First-principles data

| Crystal | Symmetry | Case | Method | Remark | Result | lab value |
|---|---|---|---|---|---|---|
| AlIn₆PSb₆ | Imm2 | - | HSE06 | doubtful: the gap is so narrow that the bands may be inverted | electron effective mass m* 0.03 m_e | - |
| Ti6O | P-31c | +3.6% biaxial strain in the (10-10) plane | SevenNet-0 (machine-learned potential) | - | volume per atom 15.7 Å³ per atom | unstrained Ti6O (P-31c): volume 15.49 Å³/atom (diffraction) |
| Cu₂GeSe₃ | Cc | -1% [100] uniaxial strain | PBEsol | - | E_strained − E_unstrained 0.574 meV per atom; σ (uniaxial, tension positive) -0.822 GPa | - |
| orthorhombic Al₆Mn | - | -2.4% [010] uniaxial strain | LDA | - | density of electronic states g(E) within roughly 0.4 eV on either side of the Fermi level 0.315 states/eV per atom | - |
| La₃GdO | P4/mmm | - | PBEsol | - | E_f -1.18 eV/atom | - |
| RhIr₃ | I4/mmm | - | MACE-MPA-0 (machine-learned potential) | - | volume per atom 14.3 Å³ per atom | - |
| CSe₂ | Pa3̄ | at 0.5 GPa | evGW0@PBEsol | - | calculated minimum direct band gap 4.345 eV | - |
| delta-Al₃Pd₂ | - | - | WC | doubtful: it includes the strain energy of another functional's geometry | E_f -0.80 eV/atom | - |
| CuC6F5 | Cmcm | - | vdW-DF2 | doubtful: it includes the strain energy of another functional's geometry | E_f -0.63 eV/atom | - |
| Pb₂Sr₂NaB₃N₆ | Fmmm | - | HSE06 | - | volume per atom 15.4 Å³ per atom | - |
| Ni₄Co₅Al | P3m1 | - | SevenNet-0 (machine-learned potential) | - | C44 68.91 GPa; ν_VRH 0.334; isotropic aggregate VP 5.605 km/s; polycrystalline shear wave velocity 2.797 km/s; θD^el 416.5 K | - |
| VNa₂CsSe₄ | I4̄2m | - | HSE06 | - | calculated E_gap 2.03 eV | - |